Calculated properties

formula	symmetry	case	functional	remark	result	expt.
Sn3SiGe4	Cm	uniaxial strain ∥ [001]: -3%	HSE	-	density of electronic states g(E) within roughly 0.2 eV on either side of the Fermi level 0.030 states/eV per atom; E_strained − E_unstrained 6.965 meV per atom; σ_uniaxial (tensile > 0) -2.705 GPa	-
intermetallic CaMgGa3	I-4m2	-	r²SCAN	-	density of electronic states g(E) within roughly 0.2 eV on either side of the Fermi level 0.217 states/eV per atom	-
chalcopyrite copper gallium selenide	-	-	HSE	-	calculated band gap Eg 1.36 eV	band gap = 1.68 eV (chalcopyrite)
sodium beryllium phosphide NaBeP	P-6m2	-	LDA	-	mean atomic volume 16.5 Å³/atom	-
PbHg3TeSe3	Cm	-	LDA	without LO-TO splitting	highest Γ-point phonon frequency 185 cm⁻¹	-
PbSi4C4Sn	P3m1	-	PET-OMat-S (machine-learned potential)	without LO-TO splitting	highest Γ-point phonon frequency 868 cm⁻¹	-
HfZrN2O	I4mm	-	GGA-PBEsol	-	calculated lowest direct bandgap 2.036 eV	-
vanadium boride V3B4	Immm	uniaxial strain ∥ [100]: +1%	r²SCAN	-	lattice constant a 2.998 angstrom; b lattice parameter 3.018 angstrom; lattice constant c 13.14 angstrom; mass density 5.477 g/cm3; average nearest-neighbour interatomic distance 1.954 angstrom; minimum distance from V to its nearest neighbors 2.201 angstrom	V3B4 (Immm): a = 2.986, b = 3.03, c = 13.18 Å (diffraction, on the paper's own axes); unstrained V3B4 (D7b, orthorhombic, Immm): density = 5.44 g/cm³ (calculated from the unit cell)